{"formula": "M6C carbide (W3Fe3C)", "xc": "revTPSS", "V/N [A^3/atom]": 11.7}
{"formula": "L11 PdPt", "xc": "DFT (r2SCAN)", "V/N [A^3/atom]": 15.1}
{"formula": "Bi3Ta12WO36", "sg": "#1", "xc": "DFT (r2SCAN)", "V/N [A^3/atom]": 12.9}
{"formula": "In2Te5(I)", "sg": "Cc", "xc": "r2SCAN+rVV10", "V/N [A^3/atom]": 35.1, "observed": "In2Te5 (C2/c): volume 35.19 Å³/atom (diffraction)"}
{"formula": "NaLuGeO4", "sg": "Pnma", "xc": "hybrid DFT (HSE06)", "V/N [A^3/atom]": 13.5}
{"formula": "W15Ru48Al", "sg": "#42", "xc": "DFT (r2SCAN)", "V/N [A^3/atom]": 14.0}
{"formula": "MnF3", "sg": "R-3c", "xc": "DFT (r2SCAN)", "V/N [A^3/atom]": 13.5, "observed": "MnF3 (C2/c): volume 12.55 Å³/atom (diffraction)"}
{"formula": "MnCo5Ga2", "sg": "I4/mmm", "xc": "DFT (r2SCAN)", "V/N [A^3/atom]": 11.6}